{"formula": "Al4P3As", "sg": "#38", "case": "-1.2% axial strain in the [010] direction", "xc": "PET-OMAD-S+D3(BJ) (machine-learned potential)", "volume [Å³/atom]": 20.4}
{"formula": "FeS", "sg": "Fm-3m", "xc": "DFT-PBE", "remark": "not the ground state; doubtful", "volume [Å³/atom]": 14.9, "experiment": "FeS (P-62c): volume 15.09 Å³/atom (diffraction)"}
{"formula": "NaYPd10", "sg": "P6/mmm", "xc": "DFT (LDA)", "calculated band gap [eV]": 0.00}
{"formula": "CdSiAs2 (cadmium silicon arsenide)", "sg": "#160", "xc": "DFT-PBEsol", "volume [Å³/atom]": 24.5}
{"formula": "Ba6SiGeO10", "sg": "#121", "case": "+1% (110) biaxial strain", "xc": "HSE06@PBE", "calculated smallest direct gap [eV]": 4.870}
{"formula": "gamma-triphosphorus pentanitride", "case": "-2.4% axial strain in the [001] direction", "xc": "DFT-PBEsol", "lowest optical phonon at the zone centre (negative if imaginary) [cm⁻¹]": 257.6, "mean electronic relative permittivity": 5.428, "long-wavelength refractive index (mean over directions)": 2.330}
{"formula": "Lu2ScAlO6", "sg": "#148", "case": "ordering with R-3 symmetry, 73% of pairs unlike", "xc": "MACE-MPA-0 (machine-learned potential)", "volume [Å³/atom]": 11.6}
{"formula": "HfSiC2", "sg": "P63mc", "xc": "DFT-PBE", "hole mass (harmonic mean over directions) [m_e]": 0.399, "shear modulus (Hill average) [GPa]": 58.51, "Young's modulus (Hill average) [GPa]": 156.7, "elastic constant C11 [GPa]": 277.5, "elastic constant C12 [GPa]": 89.50}
{"formula": "ScAlN2", "sg": "#115", "xc": "DFT-PBEsol", "calculated smallest direct gap [eV]": 2.842}
{"formula": "V2WMoS8", "sg": "#187", "case": "-1.5% (0001) biaxial strain", "xc": "rev-vdW-DF2", "density of states within about 0.4 eV of the Fermi level [states/eV per atom]": 0.350, "spin polarisation near the Fermi level [%]": -10.66, "largest spin moment on one atom [μB]": 0.531, "energy relative to the unstrained cell [meV/atom]": 6.631, "mean in-plane stress, positive in tension [GPa]": -3.899}
{"formula": "HfVS4", "case": "sheet, +2% biaxial strain in its plane", "xc": "MS2", "magnetic moment [μB/atom]": 0.17}
{"formula": "BaZnVO4", "sg": "#107", "xc": "DFT (LDA)", "lattice constant a [Å]": 3.783, "lattice constant c [Å]": 13.15, "density [g/cm³]": 5.606, "mean distance to the nearest neighbour [Å]": 2.003}
{"formula": "CsPbFBr2", "sg": "#123", "xc": "DFT (LDA)", "lowest optical phonon at the zone centre (negative if imaginary) [cm⁻¹]": -63.90}
{"formula": "PbZnS2", "sg": "#156", "xc": "DFT (LDA)", "volume [Å³/atom]": 24.5}
{"formula": "HfSi2O6", "sg": "#21", "case": "under an applied pressure of 12 GPa", "xc": "SevenNet-0 (machine-learned potential)", "volume [Å³/atom]": 15.4}
{"formula": "Ge4WZrO8", "sg": "#10", "xc": "DFT-PBE", "remark": "doubtful: it includes the strain energy of another functional's geometry", "formation energy [eV/atom]": -1.66}